First-principles data

We ran AM05 on ordered Mg0.5Cd0.5Se (space group C2/m) (remark: doubtful: it includes the strain energy of another functional's geometry) and found that its formation energy from the elements is -0.87 eV/atom.

We ran r2SCAN on gallium orthophosphate (space group I-4) and found that its formation energy from the elements is -2.35 eV/atom. As measured, GaPO4 (trigonal, P3121) has a formation enthalpy of -1413 kJ/mol.

When B2 rhodium aluminide is calculated with RPA@r²SCAN, the formation energy from the elements is -1.11 eV/atom. When RhAl (Pm-3m) is measured, the formation enthalpy is -212.7 kJ/mol (powder, direct synthesis calorimetry).

When Fe2CoPt (space group P-6m2) is calculated with PET-OMat-S (machine-learned potential), the formation energy from the elements is 0.00 eV/atom.

When L21 NbCo2Al is calculated with PBEsol, the formation energy from the elements is -0.44 eV/atom.

When ceria (cerium(IV) oxide) (space group Fm-3m) is calculated with RPA@r²SCAN, the formation energy from the elements is -3.70 eV/atom. When it is measured, the formation enthalpy is -1088.7 kJ/mol (cerianite, 298.15 K).

When Cs2MnCdBr6 (space group P-6m2) (2/2 SL) is calculated with PBEsol (remark: not the ground state), the formation energy from the elements is -1.37 eV/atom.

When NaLiPbGeCl6 (space group R3) is calculated with PBEsol, the formation energy from the elements is -1.34 eV/atom.

We ran PBEsol on Y2AgMg (space group Fm-3m) and found that its formation energy from the elements is -0.16 eV/atom.

We ran MACE-MPA-0 (machine-learned potential) on Hf4IrNi2Zn (space group R-3m) and found that its formation energy from the elements is -0.51 eV/atom.

We ran PET-OMat-S (machine-learned potential) on Ni2Pd2Si (space group Cmmm) (1/1 SL) and found that its formation energy from the elements is -0.28 eV/atom.

When Hf2Ir3 (space group I4/mmm) is calculated with PBEsol, the formation energy from the elements is -0.69 eV/atom.

We ran rMS-RPBEl on InGa3PNAs2 (space group Pmm2) (1/1 SL) (remark: doubtful: it includes the strain energy of another functional's geometry) and found that its formation energy from the elements is -0.09 eV/atom.

We ran r2SCAN on UCuSn (space group P6_3/mmc) and found that its formation energy from the elements is -0.14 eV/atom.

When Zr2Ti2IrCu (space group Pmm2) (2/2 SL) is calculated with r2SCAN, the formation energy from the elements is -0.37 eV/atom.

We ran PBEsol on Zr3In (space group Pm-3n) and found that its formation energy from the elements is -0.28 eV/atom.